Compound & Symmetry & Case & Method & Remark & Volume [Å³/atom] & experiment \\
\hline
NbIrCuAl & F4̄3m & - & DFT (r2SCAN) & - & 15 & - \\
MgAg₂GeS₄ & P4̄2m & - & DFT (LDA) & - & 21 & - \\
MoTe₂ & P6̄m2 & - & vdW-DF3-opt2 & - & 28 & MoTe2 (P63/mmc): volume = 24.96 Å³/atom (diffraction) \\
Li2MgZnH6 & R3 & - & DFT (PBEsol) & - & 9 & - \\
Cs5HBrF3 & Cm & - & DFT (PBEsol) & - & 31 & - \\
Po3Se2S4 & P1 & - & r2SCAN+D3(BJ) & - & 28 & - \\
LuCo₂Ge₂ & I4/mmm & +1.5% [001] uniaxial strain & hybrid DFT (HSE06) & - & 15 & - \\
Sr₄S₂BrCl₃ & Cm & - & DFT (r2SCAN) & - & 31 & - \\
CsLiTeCl6 & P312 & - & DFT (r2SCAN) & - & 34 & - \\
AuCu & Pm-3m & - & optB88-vdW & - & 15 & AuCu (P4/mmm): volume = 14.39 Å³/atom (diffraction) \\
Cu₃SbS₄ & P4̄3m & - & optB88-vdW & - & 21 & Cu3SbS4 (I-42m): volume = 19.49 Å³/atom (diffraction) \\
WGe₅C₆ & C222 & - & HSEsol & - & 12 & - \\
MgGaPd₂ & Fm3̄m & - & hybrid DFT (HSE06) & - & 15 & - \\
ZrTi₂Mo & P4/mmm & - & EAM (force field) & doubtful: it relaxed to a cell whose proportions differ from the given one's by over 8% & 18 & - \\
MgCdO₂ & R3̄m & (0001) plane strained biaxially by +1% & mBEEF & - & 11 & - \\
Cs₂PdH₄ & P4₂/mnm & +2.4% [001] uniaxial strain & optPBE-vdW & - & 25 & - \\
ZrAuAl & F4̄3m & - & PBEsol0 & - & 20 & - \\
MgIn3 & Fmmm & - & DFT (PBEsol) & - & 24 & - \\
Ge3Te4 & R-3m & - & r2SCAN+rVV10 & - & 27 & - \\
Ta₂V₂WCr & P4mm & - & vdW-DF3-opt2 & - & 15 & - \\
LiMgZn₃Al & R3m & - & r2SCAN+D3(BJ) & - & 16 & - \\
Ba₂SeH₂ & I4/mmm & - & optB88-vdW & - & 25 & - \\
Ag₂Cu₃Al₃ & R32 & - & DFT (LDA) & - & 14 & - \\
NiWS4 & P2/c & - & HSEsol & - & 16 & - \\
Zr₂PdSi₂ & C2/m & - & DFT (PBEsol) & - & 17 & - \\
KPS2 & P-3m1 & - & DFT (r2SCAN) & - & 21 & - \\
TaPd & P4/nmm & - & DFT (LDA) & - & 16 & - \\
Fe₂Pd₇ & Fmmm & - & EAM (force field) & - & 14 & - \\
CsAlSeS & Ama2 & +1% [001] uniaxial strain & MS2 & - & 37 & - \\
LaPt₃Zn₂ & P6/mmm & - & HSEsol & - & 18 & - \\
ferroelectric NaNO₂ & - & at 2.5 GPa & DFT (PBEsol) & - & 12 & NaNO2 (Imm2) at ambient pressure: volume = 13.92 Å³/atom (diffraction) \\
K₂CoF₂Br₂ & C2/m & - & DFT (r2SCAN) & - & 23 & - \\